First-principles data

Task: estimate the BEEF-vdW result for AlCu3Te4 (space group #121) (remark: doubtful: it includes the strain energy of another functional's geometry).
Answer: formation energy from the elements -0.18 eV/atom

Q: What does r²SCAN give for NpNi2Ge2 (space group P4/mmm) (+1.5% uniaxial strain along [001], other dimensions held)?
A: The net magnetization is 0.01 μ_B/atom.

Task: estimate the r²SCAN result for Cs2F6Pb (space group #225) (at the lattice parameters of Cs2SnF6).
Answer: average nearest-neighbor distance ⟨dNN⟩ 2.334 Å and mean bond length between the Pb site and its 6 nearest neighbours 2.073 Å

Task: estimate the MACE-MPA-0 (machine-learned potential) result for Pt6Ta7 (space group #166).
Answer: Voigt–Reuss–Hill shear modulus 80.83 GPa, Young's modulus (Voigt–Reuss–Hill average) 217.4 GPa, elastic stiffness coefficient c11 387.7 GPa, elastic stiffness coefficient c12 188.7 GPa, elastic stiffness coefficient c13 144.3 GPa and elastic stiffness coefficient c33 372.6 GPa

Task: estimate the GGA-PBEsol result for AsSeSm (space group #129) (-3.6% (001) biaxial strain, out-of-plane dimension fixed).
Answer: N(E) within ~0.2 eV of EF 2.720 states/eV per atom, spin polarization near the Fermi level 91.16 %, largest atomic spin magnetic moment 5.162 μ_B, strain energy Es 38.12 meV per atom and average in-plane stress (tensile positive) -8.180 GPa

Task: estimate the GGA-PBEsol result for Ca2O12Pd2SeTe (space group #5).
Answer: V/N 12.5 Å³ per atom

Task: estimate the HSEsol result for Rb3ReO4 (space group Imm2) (on the lattice of Cs3ReO4).
Answer: computed minimum direct band gap 3.000 eV

Task: estimate the PET-OMat-S (machine-learned potential) result for Si7Sn3 (space group #8).
Answer: Debye temperature (elastic) 382.9 K

Task: estimate the r²SCAN result for A15 AuV3 (space group #223) (-0.75% (111) biaxial strain).
Answer: V/N 14.1 Å³ per atom
When unstrained AuV3 (Pm-3m) is measured, the volume is 15.57 Å³/atom (diffraction).

Task: estimate the r²SCAN result for GeHgSe4Sr (space group #40) (at p = 1 GPa).
Answer: unit cell dimension a 10.82 Å, unit-cell parameter b 10.73 Å, lattice constant c 6.687 Å, calculated density 5.788 g/cm^3, average nearest-neighbor distance ⟨dNN⟩ 2.502 Å and minimum first-shell coordination distance d_min of Sr 3.161 Å
Experiment gives GeHgSe4Sr (Ama2) a = 10.838, b = 10.746, c = 6.638 Å (293 K, diffraction, on the paper's own axes). Experiment gives GeHgSe4Sr (orthorhombic, Ama2) at ambient pressure a density of 5.814 g/cm³ (153 K, calculated from the unit cell).

Task: estimate the TASK result for N (space group #71).
Answer: average electron effective mass 2.43 mₑ

Q: What does GGA-PBEsol give for Cu5NiRu2 (space group #47)?
A: The V/N is 11.9 Å³ per atom.

Q: What does r²SCAN give for Cd5HgSTe5 (space group #25)?
A: The formation energy from the elements is -0.52 eV/atom.

Q: What does MACE-MPA-0 (machine-learned potential) give for CdGeO6Te (space group #162)?
A: The formation energy from the elements is -1.28 eV/atom.

Q: What does MACE-MPA-0 (machine-learned potential) give for Ge3Mg4Se5Te2 (space group #160) (-2% (0001) biaxial strain)?
A: The strain energy Es is 5.784 meV per atom and the average in-plane stress (tensile positive) is -2.008 GPa.

Q: What does r²SCAN give for AgAuPd2Sn4 (space group #164) (+0.5% uniaxial deformation along [0001])?
A: The V/N is 21.5 Å³ per atom.

Task: estimate the HSE03 result for C10H7F2N3O (space group P-1) (at 2 GPa).
Answer: computed minimum direct band gap 3.887 eV

Task: estimate the PBEsol+DMFT result for CrS (space group P63/mmc) (-1.2% biaxial strain in the (0001) plane).
Answer: largest screened d-shell local moment in the paramagnetic phase 2.715 μ_B and largest unscreened (instantaneous) d-shell local moment 3.124 μ_B

Q: What does HISS give for Co5In2Ni (space group #160) (-1% (10-10) biaxial strain)?
A: The computed electronic band gap is 0.00 eV.

Task: estimate the HSE result for MgPbSe3Zn (space group #156) (remark: doubtful: it includes the strain energy of another functional's geometry).
Answer: formation energy from the elements -0.81 eV/atom

Q: What does TM give for Sn2VMo2Te10 (space group P-3m1) (remark: doubtful: it includes the strain energy of another functional's geometry)?
A: The formation energy from the elements is -0.09 eV/atom.

Q: What does TM give for S2SeSn5Te2 (space group #166) (at p = 8 GPa)?
A: The V/N is 23.9 Å³ per atom.

Q: What does r²SCAN give for Ag2La5Sn (space group #140)?
A: The V/N is 31.3 Å³ per atom.

Task: estimate the HSE06+BSE result for Li2TaBiO6 (space group R3) (+4.5% shear strain between [0001] and [11-20]).
Answer: median photon energy of the optical transitions 6.097 eV